GFN1-xTB (tight binding) gives 8H-SiC in P63mc (under uniaxial strain of -1% in the [1-100] direction) a V/N of 11 A^3/atom. In experiments on unstrained SiC (8-layer polytype, P63mc), the volume is 10.34 Å³/atom (diffraction).
DFT-PBEsol gives YRbS2 in R-3m ((11-20) plane strained biaxially by +2%) a V/N of 27 A^3/atom. In the lab, unstrained YRbS2 (R-3m) shows a volume of 26.95 Å³/atom (302 K, diffraction).
DFT-PBEsol gives Ti2Hf3N5 in R-3m ((0001) plane strained biaxially by -2.25%) a V/N of 10 A^3/atom.
DFT-PBE predicts that Sn3HfO8 in Pmmm has a V/N of 13 A^3/atom.
GFN1-xTB (tight binding) predicts that SnSi7 in Amm2 (pressurized to 1.5 GPa) has a V/N of 23 A^3/atom.
r2SCAN+rVV10 gives rock-salt HfN in Fm-3m a V/N of 11 A^3/atom. As measured, HfN (Fm-3m) has a volume of 11.53 Å³/atom (diffraction).
DFT (r2SCAN) predicts that AuScSi in P-6m2 ((0001) plane strained biaxially by -1.5%) has a V/N of 17 A^3/atom. In the lab, unstrained AuScSi (P-6m2) shows a volume of 17.42 Å³/atom (diffraction).
rVV10 gives Ge2V2Te5 in P-3m1 ((0001) plane strained biaxially by -1.5%) a V/N of 27 A^3/atom.
DFT (r2SCAN) gives Al8ZrBa in C2/m (under uniaxial strain of +2.4% in the [010] direction) a V/N of 21 A^3/atom.
DFT-PBEsol gives Mg4Sb2O in I4/mmm a V/N of 19 A^3/atom.
DFT-PBEsol gives LuNbO4 in P-4m2 (at 10 GPa) a V/N of 11 A^3/atom.
PBE+D3(BJ) predicts that Ti2Se3Te in P3m1 ((0001) plane strained biaxially by -1%) has a V/N of 22 A^3/atom.
DFT-PBE predicts that xenotime-type ScPO4 has a V/N of 11 A^3/atom. As measured, it has a volume of 10.50 Å³/atom (diffraction).
DFT-PBE predicts that TiGeSi in Fdd2 (pressurized to 1.5 GPa) has a V/N of 15 A^3/atom.
PET-OMAD-S (machine-learned potential) predicts that CdMg2Ge3O6 in Cm (pressurized to 3 GPa) has a V/N of 13 A^3/atom.
SCAN gives AgRu in P-6m2 a V/N of 15 A^3/atom.